[r²SCAN+rVV10] Cu₃VS₄ (space group #121): shear modulus = 23 GPa, Young's modulus = 65 GPa
[r2SCAN] LaIrSi (space group #198): formation energy = -1.1 eV per atom
[r²SCAN+rVV10] DyAgTe2 (space group P-421m), neutral Te vacancy, Te-rich: formation energy = 3.1 eV
[r²SCAN+rVV10] Cs₃AgSn₄ (space group #59): bulk modulus = 16 GPa
[r2SCAN] cubic SrSnO3 (space group Pm-3m): bulk modulus = 167 GPa
[r2SCAN] CaPdF₄ (space group #140): density = 4.60 g/cm³, energy above competing phases = 11 meV/atom, cohesive energy = 4.42 eV/atom [experimental value: density 4.59 g/cm³ (KBrF4 type, pycnometry)]
[RPBE] HfPd₄Au₄(301) slab (space group #139): work function = 4.7 eV
[r2SCAN] Nb₃Pd(111) slab (space group #223): work function = 3.8 eV
[r2SCAN] Sc₂ZnGa₅ (space group #55): volume = 17 Å³ per atom
[r²SCAN+rVV10] Ca(OH)Cl (space group #186): bulk modulus = 49 GPa
[r2SCAN] Ag₂HgSnTe₃S (space group #8): formation energy = -0.2 eV per atom
[r2SCAN] RbDyHgTe₃ (space group #63): shear modulus = 12 GPa, Young's modulus = 29 GPa
[r2SCAN] Sc₄Mg₃Cu(211) slab (space group #229): work function = 3.6 eV
[r²SCAN, against HSE06's band edges] Al2Ge2O7 (space group C2/c), interstitial Na: defect's donor level, below the conduction-band bottom = 0.86 eV, defect's deepest level, from the nearer band edge = 0.86 eV
[r2SCAN] Hf₃TiC₄ (space group #123): net magnetic moment = 0.0 μB per atom
[r2SCAN] NbV4Ni4P4 (space group I4/m) (remark: the magnetic order is undecided): largest atomic moment = 0.47 μB, magnetisation = 0.00 T, size of the spin polarisation at Fermi level = 0.00 %, lead of parallel spins over the best other order = -2 meV per magnetic atom
[r2SCAN] MgNb15C8 (space group Cm), no spin: shear modulus = 75.6 GPa, Young's modulus = 203 GPa
[HISS] GeSiS₄ (space group #82): calculated band gap by HISS = 4.10 eV, calculated excess of the least direct gap over the band gap by HISS = 0.24 eV
[r2SCAN] B2 TiOs(110) slab (remark: on (110), with the saddle 0.51 eV below the gas): barrier to splitting gaseous H2O in r2SCAN = 0.00 eV
[r2SCAN] KZrS₂F (space group #11): density = 3.05 g/cm³, energy above competing phases = -17 meV/atom, cohesive energy = 5.04 eV/atom
[r2SCAN] TmPd₆Bi (space group #123), spin-paired calculation: density = 12.47 g/cm³, states at Fermi level = 0.332 per eV per atom
[r²SCAN+U] hübnerite (MnWO₄): volume = 12 Å³ per atom [experimental value: volume 11.53 Å³/atom (diffraction)]
[r²SCAN+rVV10] BiInO₂ (space group #166), V_Bi×, Bi-rich conditions: formation energy = 0.6 eV
[r2SCAN] ZrZnGa₂ (space group #123), face: (1 0 0), rich: Ga: surface energy of the lowest termination of (100) at the Ga-rich limit = 0.94 J/m², work function of the lowest termination of (100) at the Ga-rich limit = 4.49 eV
[r²SCAN+rVV10] Zr₃Ni₃Sb₄(310) slab (space group #220), spin-paired calculation (remark: may be polar): surface energy = 1.7 J/m²
[r2SCAN] CuAlTeS(010) slab (space group #9): ionization potential = 5.4 eV
[derived from HSE06, and from the study of doping limits (r²SCAN, against HSE06's band edges)] SrMg₂N₂ (space group #164): span between the two doping limits = 2.31 eV
[PBEsol] Zr₃AsTe₃(101̄0) slab (space group #176): work function = 4.8 eV
[r²SCAN+rVV10] Na2Ca2(CO3)3 (space group Amm2): density = 2.69 g/cm³, energy above competing phases = -10 meV/atom, cohesive energy = 5.73 eV/atom [experimental value: density 2.6 g/cm³ (shortite, microbalance)]
[r2SCAN] Na₂MgGeO₄ (space group #7), V_Mg×, Mg-rich conditions: formation energy = 9.7 eV
[r²SCAN+rVV10] βII-Li₃VO₄: density = 2.73 g/cm³, energy above competing phases = -147 meV/atom, cohesive energy = 5.22 eV/atom
[r2SCAN] MgTa₂O₄ (space group #58): density = 9.63 g/cm³, energy above competing phases = 48 meV/atom, cohesive energy = 6.86 eV/atom